compound	space group	system	method	remark	volume [Å3/atom]	observed
NbIr	P21/m	-	DFT-r2SCAN	-	16.1	NbIr (P4/mmm): volume = 15.67 Å³/atom (diffraction)
orthorhombic Cd₂Mg₂S₃Se	Pmm2	-	DFT-PBEsol	-	24.4	-
tetragonal TlF	P4/nmm	under an applied pressure of 1.5 GPa	r2SCAN+rVV10	-	19.3	TlF (P4/nmm) at ambient pressure: volume = 21.91 Å³/atom (diffraction)
rhombohedral Cd₃Zn₄S₆Se	R3m	-	DFT-PBEsol	-	21.9	-
rhombohedral Cd₃Zn₄Se₇	R3m	biaxially strained by -1% in the (0001) plane	DFT-HSE06	-	25.3	-
rhombohedral Ca₂CdZnSe₄	R3m	-	DFT-PBEsol	-	29.5	-
monoclinic Cd₂Hg₃STe₄	Cm	[010] axis strained uniaxially by -2.4%	Stillinger-Weber (force field)	-	31.5	-
Mg2Rh6C	Fm-3m	-	SCAN	-	13.3	-
trigonal ordered Sc₀.₅Al₀.₅N	P3m1	-	DFT-PBEsol	-	12.2	-
Nb3C2	P4/mbm	-	DFT-r2SCAN	-	12.1	-
CuPN2	I-42d	-	DFT-r2SCAN	-	9.5	-
monoclinic SnSeTe	C2/m	-	BEEF-vdW	doubtful: it relaxed to a cell whose proportions differ from the given one's by over 8%	32.5	-
Be4SiGe	R-3m	-	DFT-PBEsol	-	12.4	-
tetragonal MoTaV₂Ge₂	P4mm	-	DFT-r2SCAN	-	14.8	-
tetragonal BeIn₂SiN₄	I4̄2m	-	PET-OMAD-S (machine-learned potential)	-	11.6	-
tetragonal scheelite BiVO4	I41/a	-	optB88-vdW	-	13.3	BiVO4 (Pbcn): volume = 13.46 Å³/atom (diffraction)